Calculated properties

1T-SiTe2 [P-3m1], +3% uniaxial strain along [11-20] by HISS -> theoretical band gap 0.00 eV
Ga2In4Se5S [P3m1, no. 156], under 4 GPa pressure by GLLB-SC -> theoretical band gap 1.14 eV
orpiment (diarsenic trisulfide), under biaxial strain of +1% in the (010) plane by r2SCAN+D3(BJ) -> lattice constant a 4.323 Å, lattice constant b 9.565 Å, lattice constant c 12.29 Å, density 3.423 g/cm³, mean distance to the nearest neighbour 2.269 Å, shortest distance from S to its first shell of neighbours 2.252 Å [experimental value: As2S3 (monoclinic alpha (orpiment), P21/c): a = 4.263, b = 9.606, c = 12.184 Å (300 K, P21/c setting, synchrotron powder XRD, on the paper's own axes); unstrained As2S3 (orpiment, P21/c): density = 3.49 g/cm³ (specific gravity)]
ordered PbAgBiSe1.5S1.5 [Pm, no. 6] by r2SCAN meta-GGA -> formation energy -0.39 eV/atom
Pt2Nb [Fd-3m, no. 227] by PET-OMat-S (machine-learned potential) -> bulk modulus 234 GPa
LiBSe2 [I-42d], -1.5% uniaxial strain along [001] by HSE06 hybrid DFT -> theoretical band gap 2.77 eV
Cd5STe4 [Imm2] by r2SCAN meta-GGA -> formation energy -0.59 eV/atom
alpha2-trititanium aluminide, under biaxial strain of +1% in the (11-20) plane by HSE06 hybrid DFT -> energy relative to the unstrained cell 1.873 meV/atom, mean in-plane stress, positive in tension 1.880 GPa
Al4BAs5 [I-4m2, no. 119] by GFN1-xTB (tight binding) -> elastic constant C44 15.92 GPa, Poisson's ratio (Hill average) 0.366, Vickers hardness (empirical estimate) 3.496 GPa, longitudinal speed of sound in a polycrystal 5.149 km/s, transverse speed of sound in a polycrystal 2.367 km/s, elastic Debye temperature 293.4 K
Ni2AgIO6 [R3, no. 146], under biaxial strain of +1% in the (0001) plane by HSE06 hybrid DFT (remark: not the ground state) -> strain normal to the (0001) plane -0.830 %
Hf3Y4Ge3O18 [Cm, no. 8] by r2SCAN meta-GGA -> volume 12.5 Å³/atom
CsMgBiCl6 [P312], at 3 GPa by HSE06 hybrid DFT -> volume 29.6 Å³/atom
Zr27O49 [P3m1] by DFT (PBEsol) (remark: doubtful: the cell isn't fully relaxed) -> volume 11.4 Å³/atom
ZnIn2N [Cmcm, no. 63], -3% strain applied along the [100] axis by r2SCAN meta-GGA -> longest distance from In to its first shell of neighbours 2.687 Å, mean transverse strain 0.788 %
ordered Si0.5Ge0.5S2 [I-4, no. 82], under biaxial strain of -3% in the (100) plane by DFT (PBEsol) -> energy relative to the unstrained cell 10.24 meV/atom, mean in-plane stress, positive in tension -2.300 GPa
PtZnF6 [P-31c, no. 163] by HISS -> theoretical band gap 5.57 eV
AuScSr2O6 [Fm-3m, no. 225], under 3 GPa pressure by r2SCAN meta-GGA (remark: doubtful) -> hole mass (harmonic mean over directions) 2.257 m_e
ordered ScHf0.5Zr1.5Zn3 [I4mm, no. 107], under biaxial strain of -1% in the (001) plane by r2SCAN meta-GGA -> strain normal to the (001) plane 1.525 %
In8CoSc2 [P4/mmm, no. 123] by HSE06 hybrid DFT -> volume 21.5 Å³/atom
Ca2MgS3 [P-3m1] by HSE06 hybrid DFT -> theoretical smallest direct gap 4.434 eV, hole mass (harmonic mean over directions) 0.508 m_e
Bi2NiO6 [Pnnm, no. 58] by SCAN (remark: doubtful: it includes the strain energy of another functional's geometry) -> formation energy -0.93 eV/atom
MgGdAsO [P4/nmm, no. 129] by r2SCAN meta-GGA -> volume 18.8 Å³/atom
Pt5ScSb [P4/mmm, no. 123] by rMS-RPBEl -> formation energy -0.78 eV/atom
InNi2U [Fm-3m, no. 225] by BEEF-vdW -> density of states within about 0.2 eV of the Fermi level 1.731 states/eV per atom, mean Fermi velocity 1.661 10⁵ m/s
Cu2AgPS4 [I-42m, no. 121] by WC -> shear modulus (Hill average) 24.11 GPa, Young's modulus (Hill average) 66.05 GPa, elastic constant C11 112.3 GPa, elastic constant C12 78.75 GPa, elastic constant C13 72.42 GPa
Ti2Ca2O5 [P4/mmm, no. 123] by r2SCAN meta-GGA -> lattice constant a 3.874 Å, lattice constant c 7.250 Å, density 3.905 g/cm³, mean distance to the nearest neighbour 2.091 Å
SnSr2F8 [C2/m, no. 12] by DD-r2SCANH -> theoretical band gap 10.17 eV
Nb4Ta2Mo [C2/m, no. 12] by PET-OMat-S (machine-learned potential) -> lowest optical phonon at the zone centre (negative if imaginary) 88.33 cm⁻¹
ordered LaIr2Ge0.5Si1.5 [P-4m2, no. 115], biaxially strained by -3.6% in the (001) plane, cell otherwise fixed by r2SCAN meta-GGA (remark: doubtful) -> density of states within about 0.2 eV of the Fermi level 0.512 states/eV per atom
NiTeBr [C2/m, no. 12] by rMS-RPBEl (remark: doubtful: it includes the strain energy of another functional's geometry) -> formation energy -0.17 eV/atom
Sc5SeS4 [Immm], -1% uniaxial strain along [100] by HSE06 hybrid DFT -> volume 17.9 Å³/atom
K2ZrI4Br2 [I4/m] by TM -> hole mass (harmonic mean over directions) 0.680 m_e